DFT-PBE predicts that ordered Sc<sub>0.5</sub>Al<sub>0.5</sub>N [No. 12] has a calculated minimum direct energy gap of 1.218 eV. DFT-PBEsol predicts that MoVS<sub>4</sub> (molybdenum vanadium sulfide) [No. 187] (+1% [1-100] uniaxial strain) has a calculated energy gap of 0.00 eV. Measurements on SnO2 (P42/mnm) find a C44 of 103.1 GPa (single crystal, 300 K) and a Poisson's ratio of 0.29 (298 K). DFT-PBEsol gives rutile SnO2 [P42/mnm] a C<sub>44</sub> of 90.94 GPa and a ν<sub>VRH</sub> of 0.300. PET-OMAD-S+D3(BJ) (machine-learned potential) predicts that K<sub>2</sub>SrH<sub>2</sub>Cl<sub>2</sub> [No. 123] (external pressure of 4 GPa) has a lowest optical phonon frequency at Γ (imaginary shown as negative) of -439.4 1/cm. DFT-r2SCAN gives an ultrathin sheet of GeS (both in-plane lattice constants changed by +1%) a calculated energy gap of 2.11 eV. DFT-PBE gives Li2TaNbO6 [R-3] a cell volume per atom of 10.9 Å^3/atom. RPBE+D3 gives Li2AuAgSn2 [P-6m2] (-1% biaxial strain in the (0001) plane) a calculated energy gap of 0.00 eV. DFT-PBE gives Cr3RuCN3 [P3m1] a density of electronic states g(E) within roughly 0.2 eV on either side of the Fermi level of 0.701 states/eV per atom. In experiments on SnSe2 (P-3m1), the volume is 25.64 Å³/atom (diffraction). DFT (LDA) gives 4H-SnSe2 [P63mc] a cell volume per atom of 24.2 Å^3/atom. Experiment gives SrMnO3 (Pm-3m) at ambient pressure an ordered moment of 2.6 μB (for Mn, 77 K, neutron diffraction). rVV10 gives cubic perovskite SrMnO<sub>3</sub> (external pressure of 4.5 GPa) a C<sub>44</sub> of 120.2 GPa, a largest local magnetic moment (spin contribution) of 2.305 μ_B, a ν<sub>VRH</sub> of 0.247, a longitudinal wave velocity of the polycrystalline aggregate of 7.829 km/s, a polycrystalline shear wave velocity of 4.540 km/s and a Debye temperature derived from elastic moduli of 672.4 K. MACE-MPA-0 (machine-learned potential) predicts that HfTiO4 [P-4m2] has a cell volume per atom of 10.7 Å^3/atom. DFT-PBE gives V10Fe2CdSn3 [Pmmm] a lattice parameter along the a axis of 4.941 Å, a unit cell dimension b of 4.948 Å and a lattice parameter c of 9.778 Å. DFT (LDA) gives ordered IrAuGa<sub>1.5</sub>Al<sub>1.5</sub> [No. 6] a density of electronic states g(E) within roughly 0.2 eV on either side of the Fermi level of 0.212 states/eV per atom. DFT-PBEsol gives Hf<sub>4</sub>Al<sub>2</sub>CN [No. 164] (+1% equibiaxial strain in (0001)) a density of electronic states g(E) within roughly 0.2 eV on either side of the Fermi level of 0.355 states/eV per atom, a strain-induced change in total energy of 2.675 meV atom⁻¹ and a half-trace of the in-plane stress tensor (compression negative) of 2.677 GPa. In the lab, SrTiO3 (Pm-3m) shows a smallest direct gap of 3.77 eV (cubic perovskite, single crystal, 300 K, spectroscopic ellipsometry). GW (G₀W₀@PBEsol) predicts that cubic perovskite SrTiO<sub>3</sub> has a calculated minimum direct energy gap of 3.633 eV. When unstrained ScN (Fm-3m) is measured, the band gap is 0.9 eV. DFT-PBEsol gives rocksalt ScN (+2.4% uniaxial deformation along [110], cell otherwise fixed) a calculated energy gap of 0.00 eV. DFT-PBE gives ordered GaP<sub>0.25</sub>As<sub>0.75</sub> [No. 156] (external pressure of 4.5 GPa) a harmonic average of the effective mass of holes over crystal directions of 0.145 m_0. PET-MAD-S 1.6 (machine-learned potential) gives MgHg<sub>2</sub>SeTe<sub>2</sub> [No. 156] (remark: without LO-TO splitting) a highest Γ-point phonon frequency of 294 1/cm. MACE-MPA-0 (machine-learned potential) gives B2 MgAu [Pm-3m] an incompressibility of 75 GPa. r²SCAN+rVV10 gives BiScSb<sub>2</sub>Te<sub>6</sub> [No. 160] an electron effective mass m* of 0.20 m_0. PBE+D3(BJ) predicts that Hg₂AsBr [R3m] (fixed Hg₂AsI cell) (remark: doubtful: differences from other cells or methods may come from unequal k-meshes, smearings or other settings; without LO-TO splitting) has a highest Γ-point phonon frequency of 181 1/cm. DFT-r2SCAN predicts that an ultrathin sheet of ordered W<sub>0.5</sub>Mo<sub>0.5</sub>Te<sub>2</sub> has an electron affinity χ of 3.84 eV. DFT-PBE predicts that Cu<sub>2</sub>ScGaO<sub>4</sub> (copper scandium gallium oxide) [No. 164] has a C<sub>33</sub> of 395.5 GPa, a C<sub>44</sub> of 24.07 GPa, a ν<sub>VRH</sub> of 0.342, a longitudinal wave velocity of the polycrystalline aggregate of 6.274 km/s, a polycrystalline shear wave velocity of 3.071 km/s and a Debye temperature derived from elastic moduli of 444.9 K. DFT-PBEsol predicts that YRu<sub>3</sub>Si<sub>2</sub> (yttrium ruthenium silicide) [No. 191] (-3% equibiaxial strain in (10-10)) has a strain-induced change in total energy of 31.34 meV atom⁻¹ and a half-trace of the in-plane stress tensor (compression negative) of -10.96 GPa. DFT-PBEsol predicts that TiO2 [Fd-3m] (remark: doubtful) has a lowest optical phonon frequency at Γ (imaginary shown as negative) of 17.42 1/cm. PET-OMat-S (machine-learned potential) predicts that TaWMo<sub>2</sub>N<sub>4</sub> (tantalum tungsten molybdenum nitride) [No. 156] (remark: without LO-TO splitting) has a highest Γ-point phonon frequency of 564 1/cm. GFN1-xTB (tight binding) gives 3R-WS2 [R3m] (+2% biaxial strain in the (10-10) plane, other dimensions held) a strain-induced change in total energy of 6.110 meV atom⁻¹ and a half-trace of the in-plane stress tensor (compression negative) of 2.723 GPa. DFT (LDA) gives ordered W<sub>0.25</sub>Mo<sub>0.75</sub>S<sub>0.25</sub>Te<sub>1.75</sub> [No. 6] a density of electronic states g(E) within roughly 0.4 eV on either side of the Fermi level of 0.344 states/eV per atom. HSE06@PBE gives an ultrathin sheet of MoSeTe (uniaxial strain of +2.4% in the sheet plane, transverse to the shortest primitive vector, no Poisson relaxation) an electron affinity χ of 3.65 eV. MACE-MPA-0 (machine-learned potential) predicts that EuPdRuAs<sub>2</sub> (europium palladium ruthenium arsenide) [No. 129] (remark: without LO-TO splitting) has a highest Γ-point phonon frequency of 223 1/cm. PBE+rVV10L predicts that an ultrathin sheet of Bi<sub>3</sub>SbSe<sub>2</sub>Te<sub>4</sub> (both in-plane lattice constants changed by +1.5%) (remark: doubtful) has a valence band maximum below the vacuum level of 5.76 eV. DFT-PBEsol predicts that cubic Ca<sub>3</sub>PCl<sub>3</sub> (+3.6% shear deformation between [110] and [001]) (remark: without LO-TO splitting) has a highest Γ-point phonon frequency of 278 1/cm.